Within DFT (r2SCAN), CrMo3 (Fm-3m, No. 225) is found to have a bulk modulus B of 228 GPa.

Bi(N3)3 (bismuth(III) azide) (P-1, No. 2) was studied in r²SCAN+D4, where its bulk modulus B equals 22 GPa.

K3Na(SO4)2 (P-3m1) was studied in r²SCAN+rVV10, where its bulk modulus B equals 42 GPa.

Within DFT (r2SCAN), Al16Hf6Os7 (Fm-3m, No. 225) is found to have a bulk modulus B of 176 GPa.

In2OY4 (P21/m, No. 11) was studied in DFT (r2SCAN), where its bulk modulus B equals 58 GPa.

Within DFT (r2SCAN), SrGeO3 (strontium metagermanate) (P-1, No. 2) is found to have a bulk modulus B of 80 GPa. As measured, SrGeO3 (Pm-3m) has a bulk modulus of 194 GPa (powder X-ray diffraction in a diamond anvil cell).

Co2Fe8Ge (C2/m, No. 12) was studied in DFT (r2SCAN), where its bulk modulus B equals 169 GPa.

Within r²SCAN+rVV10, LiNb2Se4 (P-3m1, No. 164) is found to have a bulk modulus B of 56 GPa.

FNbO7Ta2 (Cmmm, No. 65) was studied in DFT (r2SCAN), where its bulk modulus B equals 250 GPa.

Within DFT (r2SCAN), Y2Zn3 (Cmcm, No. 63) is found to have a bulk modulus B of 69 GPa.

Within DFT (r2SCAN), C2VZr (R-3m, No. 166) is found to have a bulk modulus B of 265 GPa.

Within DFT-PBEsol, PSc4Se3 (Cmmm, No. 65) is found to have a bulk modulus B of 92 GPa.